{"formula": "Tl2HfBr2I4", "sg": "C2/m", "xc": "LAK", "calculated smallest direct gap [eV]": 2.602}
{"formula": "GdRu2", "sg": "Fd-3m", "case": "on the lattice of GdFe2", "xc": "PBEsol+U", "density of states within about 0.2 eV of the Fermi level [states/eV per atom]": 0.995, "largest spin moment on one atom [μB]": 6.903}
{"formula": "GaB₄N₃P₂", "sg": "Imm2, orthorhombic", "xc": "optB88-vdW", "formation energy [eV/atom]": -0.27}
{"formula": "Y3AsTe2", "sg": "P-3m1", "case": "+1.5% biaxial strain in the (0001) plane", "xc": "r²SCAN", "lowest optical phonon at the zone centre (negative if imaginary) [cm⁻¹]": 80.39}
{"formula": "MgCu₂SiSe₄", "sg": "I4̄2m, tetragonal", "xc": "GGA-PBEsol", "volume [Å³/atom]": 21.6, "experimental value": "MgCu2SiSe4 (Pmn21): volume = 21.98 Å³/atom (293 K, diffraction)"}
{"formula": "layered hexagonal MgMoN₂", "case": "-0.8% [112̄0] uniaxial strain", "xc": "GGA-PBEsol", "lowest optical phonon at the zone centre (negative if imaginary) [cm⁻¹]": 121.6, "mean lattice thermal conductivity at 300 K [W/(m K)]": 57.95, "lattice thermal conductivity across the c axis at 300 K [W/(m K)]": 72.17, "lattice thermal conductivity along the c axis at 300 K [W/(m K)]": 29.50, "mean lattice thermal conductivity at 300 K with a single isotope of each element [W/(m K)]": 71.74}
{"formula": "Ba₂HfTaO₆", "sg": "Fm3̄m, cubic", "xc": "GGA-PBEsol", "bulk modulus [GPa]": 182}
{"formula": "MnFe₂Ni", "sg": "I4/mmm, tetragonal", "xc": "MEAM (force field)", "lowest optical phonon at the zone centre (negative if imaginary) [cm⁻¹]": 169.8}
{"formula": "HfV₃C₄", "sg": "Pm3̄m, cubic", "xc": "r²SCAN", "density [g/cm³]": 7.983, "mean distance to the nearest neighbour [Å]": 2.145, "lattice constant a [Å]": 4.289, "mean distance from Hf to its 6 nearest neighbours [Å]": 2.145, "mean distance from V to its 6 nearest neighbours [Å]": 2.145}
{"formula": "Ca₂SnSe₃", "sg": "P3̄m1, trigonal", "case": "using the Ca₂SnS₃ cell parameters", "xc": "r²SCAN", "mean distance to the nearest neighbour [Å]": 2.871, "mean distance from the Se site to its 6 nearest neighbours [Å]": 2.882}
{"formula": "SrO₂ (strontium dioxide)", "sg": "Cmcm, orthorhombic", "case": "(001) in-plane biaxial strain of -1%", "xc": "r²SCAN", "lattice constant c [Å]": 4.913, "density [g/cm³]": 3.869, "mean distance to the nearest neighbour [Å]": 1.818, "shortest distance from Sr to its first shell of neighbours [Å]": 2.470, "longest distance from Sr to its first shell of neighbours [Å]": 2.577, "strain normal to the (001) plane [%]": 0.402, "experimental value": "unstrained SrO2 (tetragonal, I4/mmm): density = 4.7 g/cm³"}
{"formula": "RbLiMgTe2", "sg": "I-4m2", "xc": "r²SCAN", "calculated band gap [eV]": 2.91}
{"formula": "K₂AuAs", "sg": "Cmcm, orthorhombic", "xc": "HSE", "remark": "doubtful", "hole mass (harmonic mean over directions) [m_e]": 1.344}
{"formula": "Ca2Al2Se5", "sg": "P-3m1", "case": "+1.5% biaxial strain in the (0001) plane", "xc": "r2SCAN+D3(BJ)", "remark": "without LO-TO splitting", "highest zone-center phonon [cm-1]": 469}
{"formula": "Ca₆Te₂S₃Se", "sg": "C2, monoclinic", "xc": "r²SCAN", "remark": "without LO-TO splitting", "highest zone-center phonon [cm-1]": 261}
{"formula": "Heusler MnPd₂In", "xc": "HISS", "calculated band gap [eV]": 0.00}
{"formula": "TaSe₂ (tantalum(IV) selenide)", "sg": "P6̄m2, hexagonal", "case": "ε_biax = -3% in the (0001) plane, all other strains zero", "xc": "r²SCAN", "density of states within about 0.4 eV of the Fermi level [states/eV per atom]": 0.612}
{"formula": "Pd2Cl5F3", "sg": "Cm", "case": "-2.4% biaxial strain in the (001) plane", "xc": "MS0", "calculated smallest direct gap [eV]": 0.780}
{"formula": "Sb₄Se₄Br₃Cl", "sg": "P3m1, trigonal", "xc": "r²SCAN", "calculated band gap [eV]": 1.15}
{"formula": "Sr₂Cd₄AlInSi₂", "sg": "C2, monoclinic", "xc": "HSE", "calculated band gap [eV]": 0.00}
{"formula": "Sn₃Ge₅", "sg": "Amm2, orthorhombic", "xc": "PET-OMat-S (machine-learned potential)", "remark": "without LO-TO splitting", "highest zone-center phonon [cm-1]": 237}
{"formula": "Mg3SeO2", "sg": "Cmc21", "xc": "r²SCAN", "mean distance from O to its 4 nearest neighbours [Å]": 1.985}
{"formula": "Ag₂ZnSiSSe₃", "sg": "Cm, monoclinic", "case": "ε_biax = -2.4% in the (100) plane, all other strains zero", "xc": "DD-r2SCANH", "calculated smallest direct gap [eV]": 2.119}
{"formula": "YAlO2S", "sg": "P4mm", "case": "on the lattice of BiAlO2S", "xc": "HSE", "remark": "without LO-TO splitting", "highest zone-center phonon [cm-1]": 581}